formula, space group, system, experiment, functional, remark, result
YHg, Pm-3m, -, -, WC, without LO-TO splitting, ω_max(Γ) 102 cm^-1
AlB5N6, R32, -2% biaxial strain in the (0001) plane, -, DFT (LDA), doubtful, m_e* 1.02 m_e
HfZrSi2O8, I-4m2, -1.5% biaxial strain in the (001) plane, -, DFT-PBEsol, -, cell volume per atom 11 Å^3/atom
alpha-cristobalite SiO2, -, -, SiO2 (phase not stated): band gap 9.0 eV (300 K), RPBE, -, calculated energy band gap 5.8 eV
WSi, #65, -, -, LAK, doubtful, ⟨v_F⟩ 8.777 10⁵ m/s
BaCO3, #62, -, "formation enthalpy -1216.3 kJ/mol (witherite, 298 K)", DFT (LDA), -, E_f -2.6 eV atom⁻¹
LaBiFe2O6, #155, "-2.4% (0001) biaxial strain, out-of-plane dimension fixed", -, SevenNet-0 (machine-learned potential), -, strain energy 14.27 meV per atom; mean in-plane stress σ_∥ (positive = tensile) -8.074 GPa
cinnabar HgTe, -, +0.5% equibiaxial strain in (0001), "unstrained HgTe (zincblende, F-43m): band gap 0.0 eV (298 K, zero-gap, direct)", GW (G0W0 from PBE), -, calculated energy band gap 1.2 eV
TiWN2, #123, -, -, DFT-PBEsol, doubtful, ⟨v_F⟩ 6.487 10⁵ m/s
ordered Mg0.5Hg0.5Se, #156, -2.25% axial strain along [1-100] at fixed cross-section, -, DFT-PBEsol, -, "strain energy 3.130 meV per atom; uniaxial stress (+ tensile, − compressive) -1.593 GPa"
CuGaPCl, #24, -, -, DFT-PBE, -, maximum first-shell P–neighbour separation r_max 2.306 angstrom
calcite-type VBO3, #167, -, volume 8.64 Å³/atom (diffraction), DFT-PBEsol, -, cell volume per atom 9 Å^3/atom
ordered Sn0.5Ge0.5O2, #30, +1.5% equibiaxial strain in (001), -, rev-vdW-DF2, -, calculated energy band gap 1.0 eV
vacancy-ordered double perovskite Cs2TeCl6, #225, -, -, PET-OMAD-S (machine-learned potential), -, lowest ω_opt(Γ) (< 0 if imaginary) 42.30 cm^-1
Sr4BiNbO8, #12, -, -, SevenNet-l3i5 (machine-learned potential), without LO-TO splitting, ω_max(Γ) 661 cm^-1
Sr2ZrNbO6, #123, initial space group P4mm, -, DFT-PBE, -, electronic DOS in a window of about ±0.2 eV centered on the Fermi energy 0.224 states/eV per atom